Computed values

Li₃AsO₄ (space group I4̄2m) by HSE06 hybrid DFT => volume 10.4 Å³ per atom
Ba2GeSiN4 (space group I-4) by r2SCAN meta-GGA => static permittivity 19.4
MoSi₂C₃ (space group P3m1) by PET-OMat-S (machine-learned potential) => bulk modulus 206 GPa
cubic perovskite SrFeO3 (space group Pm-3m), +1.5% uniaxial strain along [001] by HSE06 hybrid DFT => density of states within about 0.2 eV of the Fermi level 0.079 states/eV per atom, spin polarisation near the Fermi level 100 %, largest spin moment on one atom 3.642 μB, energy relative to the unstrained cell 1.673 meV/atom, uniaxial stress, positive in tension 3.093 GPa [observed: unstrained SrFeO3 (cubic perovskite, Pm-3m): ordered moment = 2.96 μB (single crystal, for Fe, 2 K, single-crystal neutron diffraction)]
L10 MnPd (space group P4/mmm), -2.25% uniaxial strain along [110], other dimensions held by TM => density of states within about 0.4 eV of the Fermi level 0.512 states/eV per atom, largest spin moment on one atom 3.854 μB, energy relative to the unstrained cell 7.205 meV/atom, uniaxial stress, positive in tension -6.341 GPa [observed: unstrained MnPd (CuAuI type, P4/mmm): ordered moment = 4.4 μB (for Mn, 298 K, neutron diffraction)]
SnNbZr (space group I4/mmm), under biaxial strain of +3% in the (110) plane by r2SCAN+D3(BJ)-ATM => volume 22.0 Å³ per atom
Cu₄CdSrO₆ (space group Pmm2), under biaxial strain of +2.4% in the (001) plane by HSE06 hybrid DFT => computed band gap 0.00 eV
Cd5Se3Te2 (space group R3m), +1.5% uniaxial strain along [0001], other dimensions held by MACE-MPA-0 (machine-learned potential) => energy relative to the unstrained cell 1.448 meV/atom, uniaxial stress, positive in tension 0.935 GPa
CaCu₂SiS₃Se (space group Cm) by DFT (PBEsol) => mean electron mass 0.30 electron masses
SrO4Cl2 (space group Ccce) by PET-OMAD-S+D3(BJ) (machine-learned potential) => volume 15.1 Å³ per atom [observed: volume = 16.28 Å³/atom (293 K, diffraction)]
MgCaO₂ (space group P4/nmm) by AM05 => computed band gap 2.80 eV
CdMgO₂ (space group R3m), under biaxial strain of +3.6% in the (0001) plane by DFT (PBEsol) (remark: doubtful: two programs disagree under PBEsol) => lattice thermal conductivity along the c axis at 300 K 13.01 W/(m K)